DFT results

[MACE-MPA-0+D3(BJ) (machine-learned potential)] RbLaF4 (R-3m), +1.6% biaxial strain parallel to (0001): cell volume per atom = 19.9 Å3/atom; vs observed: unstrained RbLaF4 (Pnma): volume = 16.84 Å³/atom (295 K, diffraction)
[PET-OMat-S (machine-learned potential)] ordered Sc0.5In0.25Al0.25N (Cm): cell volume per atom = 11.2 Å3/atom
[DFT (PBE)] SiC (P-6m2): cell volume per atom = 9.2 Å3/atom; vs observed: SiC (R3m): volume = 10.35 Å³/atom (diffraction)
[DFT (PBE)] BaNi2GeSn (I4mm): cell volume per atom = 22.2 Å3/atom
[PET-OMAD-S+D3(BJ) (machine-learned potential)] CuSbTe2 (Pnma): cell volume per atom = 26.6 Å3/atom
[DFT (PBEsol)] CaSnHf2O6 (P4/mmm), at 2 gigapascals: cell volume per atom = 13.6 Å3/atom
[rSCAN] ε-ditungsten carbide: cell volume per atom = 12.4 Å3/atom
[r2SCAN meta-GGA] TiIr2PtSi4 (Pm), -3% uniaxial strain along [010]: cell volume per atom = 15.2 Å3/atom
[DFT (PBEsol)] PtNiSi (P63/mmc), at 5 GPa: cell volume per atom = 12.2 Å3/atom
[rev-vdW-DF2] ReSSe (R3m): cell volume per atom = 18.8 Å3/atom
[r2SCAN meta-GGA] actinium iodide (P63/m): cell volume per atom = 43.2 Å3/atom
[DFT (PBE)] ordered Ta0.2Nb0.8P (C2/m): cell volume per atom = 16.4 Å3/atom
[PET-MAD-S 1.6 (machine-learned potential)] TiWO5 (Pmn21), at 10 gigapascals: cell volume per atom = 12.4 Å3/atom
[PW91] ScGe2TaO6 (Fm-3m), at 12 gigapascals: cell volume per atom = 12.2 Å3/atom
[PBE+U] Ti3GeO8 (P4/mmm): cell volume per atom = 9.5 Å3/atom
[MACE-MPA-0 (machine-learned potential)] Li6CS (P-6m2): cell volume per atom = 12.1 Å3/atom
[r2SCAN meta-GGA] TaNbC (P-3m1), +1.5% biaxial strain in the (11-20) plane: cell volume per atom = 14.3 Å3/atom
[DFT (PBE)] La2SnN2S2 (P-6m2): cell volume per atom = 20.9 Å3/atom
[MACE-MPA-0+D3(BJ) (machine-learned potential)] LuGa2AlS6 (R3), +4.5% biaxial strain parallel to (0001): cell volume per atom = 20.1 Å3/atom
[DFT (PBE)] HgPtP (P4/nmm), at 1.5 gigapascals: cell volume per atom = 18.2 Å3/atom
[DFT (PBE)] TaCoAs (Pnma): cell volume per atom = 14.0 Å3/atom
[r2SCAN+D3(BJ)] copper(I) fluoride (I4/mmm): cell volume per atom = 11.4 Å3/atom
[DFT (PBE)] RuAl2 (I4/mmm), +0.5% biaxial strain parallel to (001): cell volume per atom = 14.1 Å3/atom
[DFT (PBE)] HfZrNbN3 (I4mm), +1.6% biaxial strain in the (001) plane: cell volume per atom = 11.9 Å3/atom
[PET-OMAD-S (machine-learned potential)] alpha-tungsten(VI) oxide (P4/nmm): cell volume per atom = 13.9 Å3/atom; vs observed: volume = 13.83 Å³/atom (diffraction)
[vdW-DF2] Au4PbSnP4 (Amm2): cell volume per atom = 23.9 Å3/atom
[DFT (PBE)] ScBN2 (Pna21), at 5 gigapascals: cell volume per atom = 9.0 Å3/atom
[PET-MAD-S 1.6 (machine-learned potential)] Ge2Si9C (P3m1): cell volume per atom = 19.0 Å3/atom
[MACE-MPA-0 (machine-learned potential)] Mg6SeTe5 (Cmmm), +1.6% biaxial strain in the (001) plane: cell volume per atom = 26.4 Å3/atom
[DFT (PBE)] MgHfTa2O8 (P2): cell volume per atom = 11.8 Å3/atom
[PET-MAD-S 1.6 (machine-learned potential)] tetragonal BTO (P4mm): cell volume per atom = 12.9 Å3/atom; vs observed: volume = 12.86 Å³/atom (diffraction)
[rigid-ion Morse (force field)] ordered Ba0.5Sr0.5TiO3 (Pm) (remark: doubtful): cell volume per atom = 12.4 Å3/atom